Formula	Space group	Theory	Remark	Calculated band gap [eV]	experiment
Y4GaN3	P63/mmc	HSE06	-	0.0	-
Ca2TaMoO6	P21/m	HSE06	-	2.4	-
NaRuP2O7	C2	HSE06	-	2.1	-
CaPmReN4	P21/m	HSE06	4f levels left out	3.0	-
K2AgVSe4	Fddd	HSE06	-	1.9	-
RbBiSnS3	P21/m	HSE06	-	1.9	-
Tl3Mg2NiF9	P-3m1	r2SCAN+U	-	4.0	-
SnI4	P-43m	r2SCAN+rVV10	-	1.1	SnI4 (Pa-3): optical gap 2.6 eV (film, UV-vis absorption)
C18H18O4	P-1	HSE06	-	3.9	-
CsGeIBr2	P4/mmm	HSE06	-	0.7	-
Ag14Mg2Te9	P-1	HSE06	-	0.7	-
Ag2ZnSnTe3S	Cm	GW (G₀W₀@HSE06)	-	0.7	-